First-principles data

Compound, Space group, System, expt., Theory, Remark, Result
Ge12Si11, #223, -, -, "the study of doping limits (r2SCAN+rVV10, against HSE06's band edges)", -, p-type Fermi level limit above E_v -0.22 eV; n-type Fermi-level limit below E_C -0.40 eV; larger of the n-type and p-type doping limits -0.22 eV
K2CaOsO6, #225, -, -, r2SCAN, -, cell volume per atom 14.3 Å³ per atom
CuMnS2, I-42d, (110) surface, -, r2SCAN, -, electron work function 5.70 eV
Co5Ge(001) surface, #12, -, -, r2SCAN, -, electron work function 4.71 eV
Ac2GaAlO6, Fm-3m, -, -, r2SCAN, -, cell volume per atom 11.9 Å³ per atom
ThSiS4(100) surface, #122, -, -, r2SCAN, -, ionization energy 6.50 eV
NdAgTi2O6, Pmc21, -, -, r2SCAN, 4f moments left out, net spin moment 0.00 Bohr magnetons per atom
Bi3AlO6, #9, -, -, r2SCANh, -, enthalpy of formation -1.72 eV atom⁻¹
Ba4MnRh4Cu, #10, -, -, r2SCAN, -, shear modulus of elasticity 11 GPa; tensile modulus 28 GPa
Cu3Sn, #194, -, "Cu3Sn (Cmcm): volume = 14.29 Å³/atom (293 K, diffraction)", r2SCAN+rVV10, -, cell volume per atom 13.8 Å³ per atom
Ta10Ni2Rh3(100) surface, #58, NM calculation, -, r2SCAN, -, surface energy 2.80 J/m^2
Hf2ReCo, #225, -, -, r2SCAN, -, net spin moment 0.00 Bohr magnetons per atom
Be4B6O13, #217, -, -, HSE06, -, net spin moment 0.00 Bohr magnetons per atom
PbP2O7, P-1, -, -, r2SCAN+rVV10, -, enthalpy of formation -1.97 eV atom⁻¹
BaZnS2(01-12) surface, #152, -, -, r2SCAN, -, surface energy 0.53 J/m^2
La12AuTa3O28, #10, -, -, r2SCANh, -, net spin moment 0.00 Bohr magnetons per atom
Nb4SbO8(PO4)3, P-4, -, -, rev-vdW-DF2, -, computed band-gap energy 2.68 eV
PrNiRhAs2, #129, -, -, r2SCAN, -, bulk elastic modulus 137 GPa
BiOSe, #139, "neutral V_Bi, bismuth chemical potential at its upper limit", -, r2SCAN, -, energy of formation 2.56 eV
ZrCuGa, #216, -, -, r2SCAN, -, crystal density 7.06 g/cm^3; E_compound − E_competing phases 62 meV atom⁻¹; cohesive energy of the solid 4.59 eV atom⁻¹; D(E_F) 0.02 per eV per atom
IrCd4, Im-3m, (110) surface, -, r2SCAN, -, electron work function 3.82 eV
Li4Ca2Cu6As4S13, #121, -, -, HSE06, -, computed band-gap energy 2.34 eV
Ac6AsS5, #164, -, -, r2SCAN, -, shear modulus of elasticity 38 GPa; tensile modulus 97 GPa
CsLiCa2Re2O10, #129, -, -, r2SCAN, -, cell volume per atom 16.9 Å³ per atom
Zr2W3Os, R-3m, (11-23) surface, -, r2SCAN, -, surface energy 3.01 J/m^2
Cu2Ta4O11, #15, -, -, r2SCAN+U, -, net spin moment 0.00 Bohr magnetons per atom
nickel tungstate, #109, -, NiWO4 (P2/c): volume = 10.65 Å³/atom (diffraction), r2SCAN+U, -, cell volume per atom 10.8 Å³ per atom
Sr4TiO6, #139, -, -, r2SCAN, -, ⟨γ⟩_Wulff 0.77 J/m^2; relative area of the most exposed facet family in the Wulff construction 50 %; degree of flatness of the equilibrium particle shape 1.07; elongation of the Wulff shape 1; sphericity Ψ of the equilibrium particle shape 0.84; energy of formation of a 5 nm nanocrystal -3.097 eV atom⁻¹
La2Pt, Pnma, (001) surface, -, r2SCAN, -, surface energy 0.67 J/m^2
Ca3HgO2(O2)2(10-1) surface, #5, -, -, r2SCAN, -, surface energy 0.49 J/m^2
BaMgO2, P3121, -, -, r2SCAN+rVV10, -, net spin moment 0.00 Bohr magnetons per atom
MgZrNi3ZnSb3, #8, -, -, r2SCAN+rVV10, -, net spin moment 0.00 Bohr magnetons per atom